At the r²SCAN+rVV10 level, Rb2AgIrCl6 in Fm-3m shows a shear modulus of 16.0 GPa, a Young's modulus of 42.5 GPa, a Poisson ratio of 0.33, a density of 4.54 g/cm³, a hydrostatic bulk modulus of 40.6 GPa and a universal anisotropy index of 0.39. According to r²SCAN, FePd9Sn2 in P4/mmm has a resistivity times mean free path along worst axis of 21.3 ×10⁻¹⁶ Ω m² and a spin polarisation of current of 52 %. According to r²SCAN, C15b CaMgNi4 has an interband ε2 (0.5 eV) of 89, an interband ε2 (0.75 eV) of 63, an interband ε2 (1 eV) of 47, an interband ε2 (1.25 eV) of 33, an interband ε2 (1.5 eV) of 27 and an interband ε2 (2 eV) of 16. According to r²SCAN+U, Ba3NiRu2O9 in P-3m1 has a bulk over shear modulus of 1.80, a longitudinal sound speed of 6.16 km/s, a transverse sound speed of 3.48 km/s, a mean sound speed of 3.87 km/s, a Debye temperature of 490 K and a minimum lattice thermal conductivity of 1.3 W/(m K). According to r²SCAN+rVV10 shifted to the HSE06 gap, Na3Pr2NdSe6 in C2/m (remark: 4f levels left out) has a calculated onset above band gap of 0.73 eV, an onset of direct absorption at 10 per μm of 3.30 eV, a direct absorption at 589 nm of 0.00 per μm and an efficiency of an ideal solar cell 0.5 μm thick by direct absorption of 2.0 %. At the r²SCAN+rVV10 level, BaSi2S5 in Fd-3m shows a distance to the next valence band of 0.00 eV. At the HSE level, C8H12N6NiO6 in P2_1/c shows a calculated least direct gap of 5.22 eV. At the r²SCAN level, BaIn4Sn3 in P4/mmm (remark: metallic, and in good metals electrons carry most of the heat) shows a bulk over shear modulus of 3.17, a longitudinal sound speed of 2.99 km/s, a transverse sound speed of 1.41 km/s, a mean sound speed of 1.59 km/s, a Debye temperature of 150 K and a minimum lattice thermal conductivity of 0.33 W/(m K). According to r²SCAN, AgZr2TeO8 in C2/m has an electrons per atom (filled shells, Te 5p) of 1.2, a band centre from the valence band top (filled shells, Te 5p) of -6.43 eV, an electrons per atom (filled shells, O 2p) of 5.0 and a band centre from the valence band top (filled shells, O 2p) of -3.25 eV. At the r²SCAN level, Rb2WAs2O9 in P-1 shows a field gradient Vzz (W) of -19.0 ×10²¹ V/m² and a field gradient's asymmetry (W) of 0.89. At the r²SCAN+rVV10 shifted to the HSE06 gap level, Na2Cd2Se2S in C2/m shows a calculated onset above band gap of 0.08 eV, an onset of direct absorption at 10 per μm of 3.25 eV, a direct absorption at 589 nm of 0.00 per μm and an efficiency of an ideal solar cell 0.5 μm thick by direct absorption of 16.3 %. At the r²SCAN level, Y6AuP2Se3 in C2/m shows a unscreened plasma energy of free electrons of 2.41 eV, a least unscreened plasma energy over polarisations of 1.74 eV, a lowest plasmon of 16.09 eV, a sunlight absorbed by an opaque piece of 57 %, a daylight through a 10 nm film of 64 % and a width of hyperbolic range of 0.00 eV. At the r²SCAN+U+rVV10 level, RbAg2MnCl6 in P-1 shows a field gradient Vzz (Rb) of -3.12 ×10²¹ V/m², a field gradient's asymmetry (Rb) of 0.35, a quadrupole coupling size (Rb) of 10.1 MHz, a highest NQR line (Rb) of 5.14 MHz, a field gradient Vzz (Ag) of -2.84 ×10²¹ V/m² and a field gradient's asymmetry (Ag) of 0.56. According to HSE, AgMnPaS4 in Imma has a calculated band gap of 1.85 eV. At the r²SCAN level, Nb4CoGe in P4/mcc shows a shear modulus of 107 GPa, a Young's modulus of 270 GPa, a Poisson ratio of 0.27, a density of 8.53 g/cm³, a hydrostatic bulk modulus of 194 GPa and a universal anisotropy index of 0.01. According to r²SCAN, Y6Fe2Al in Immm has a mean Bader charge (Y) of 1.04 e, a mean Bader charge (Fe) of -1.93 e and a mean Bader charge (Al) of -2.41 e. According to r²SCAN+rVV10, C14H13AgBF4N5 in P-1 has an electron mass (at 15° from a) of 6.8 m_e and an electron mass (at 10° from [11−1]) of 12 m_e. According to r²SCAN, Ta2PdAl3 in P63/mmc has a reflectance (450 nm) of 51 %, a reflectance (550 nm) of 50 %, a reflectance (633 nm) of 52 % and a reflectance (650 nm) of 51 %. According to r²SCAN+U, Ta3Mo(PO4)6 in R3 has a distance to the next valence band of its spin of 0.00 eV and a distance to the valence top of the other spin of 1.86 eV. According to r²SCAN+U+rVV10, C4H8K2N4NiO10 in P21/c has a formation energy of -0.83 eV/atom. At the r²SCAN level, BaRh2GaSn in I4mm (remark: metallic, and in good metals electrons carry most of the heat) shows a bulk over shear modulus of 1.73, a longitudinal sound speed of 3.74 km/s, a transverse sound speed of 2.14 km/s, a mean sound speed of 2.37 km/s, a Debye temperature of 250 K and a minimum lattice thermal conductivity of 0.56 W/(m K). According to r²SCAN, CoAu2Sn6 in P2_1/c has a volume of 22.7 Å³/atom. According to r²SCAN, YRu3Si2 in P6/mmm (remark: metallic, and in good metals electrons carry most of the heat) has a bulk over shear modulus of 2.18, a longitudinal sound speed of 6.36 km/s, a transverse sound speed of 3.39 km/s, a mean sound speed of 3.79 km/s, a Debye temperature of 448 K and a minimum lattice thermal conductivity of 1.2 W/(m K). When YRu3Si2 (hexagonal, LaRu3Si2-type distorted kagome, P63/m) is measured, the Debye temperature is 460 K (ceramic, calorimetric, low-temperature specific heat). According to r²SCAN, SrPd2GaAl in P4/nmm has a formation energy of -0.77 eV/atom.